DFT results

compound & space group & expt. & method & average volume per atom [A^3/atom] \\
\hline
AgCd2GaO4 & I-42m & - & HSE06 & 15.0 \\
Cr3Te4 & C2/m & - & r2SCAN & 25.1 \\
MoPd₃ & R3̄m, no. 166 & - & r2SCAN & 15.0 \\
TlSn₄S₈ & C2/m, no. 12 & - & r²SCAN+rVV10 & 27.9 \\
W₂P₃ & C2/m, no. 12 & - & r2SCAN & 15.6 \\
Sc₂Rh₃Ge₅ & C2/c, no. 15 & - & PBEsol & 16.6 \\
Ca₃Ga₄O₉ & Cmm2, no. 35 & volume 13.39 Å³/atom (diffraction) & HSE06 & 13.4 \\
CaPbGeO₅ & C2/c, no. 15 & - & r2SCAN & 13.6 \\
Bi2O2(SO3) & P1 & - & r2SCAN & 14.5 \\
Gd₂SnSe₅ & Pbam, no. 55 & - & r²SCAN+rVV10 & 24.1 \\
Ho₂GeBr₂ & R3̄m, no. 166 & - & HSE06+D3 & 27.1 \\
Ca₂Au₃In₄Si₂ & Cmmm, no. 65 & - & r2SCAN & 22.8 \\